crystal & space group & case & measured & theory & volume [Å³ per atom] \\
\hline
ZrSiC$_{2}$ & P3m1 & at 7.5 GPa & - & SOGGA11 & 12.7 \\
Na$_{4}$H$_{2}$O$_{2}$BrCl & Pm & - & - & r2SCAN meta-GGA & 15.9 \\
ordered Hf$_{0.5}$Ti$_{2.5}$In & Cmmm & - & - & r2SCAN meta-GGA & 18.7 \\
CsHO & Cmc2$_{1}$ & ε$_{biax}$ = -3% in the (001) plane & - & MACE-MPA-0 (machine-learned potential) & 19.7 \\
Cd$_{3}$Hg$_{3}$Se$_{2}$Te$_{4}$ & Cm & +2.4% axial strain in the [010] direction & - & r2SCAN+rVV10 & 32.7 \\
SnSi$_{3}$C$_{2}$Ge$_{2}$ & Pmm2 & - & - & r2SCAN meta-GGA & 16.5 \\
Ca$_{2}$Y$_{2}$AgAuTe$_{6}$ & Amm2 & - & - & BEEF-vdW & 30.4 \\
rock-salt CdS & Fm-3m & - & CdS (F-43m): volume = 24.81 Å³/atom (diffraction) & N12 & 19.8 \\
Cd5S4Te & I-4m2 & - & - & HISS & 26.8 \\
Rb2InBiBr6 & R3 & - & - & CAM-B3LYP & 42.6 \\
MgAgCu$_{2}$ & I4/mmm & - & - & EAM (force field) & 16.0 \\
InAl2NAs2 & Imm2 & -1.5% biaxial strain in the (100) plane & - & BLYP & 21.0 \\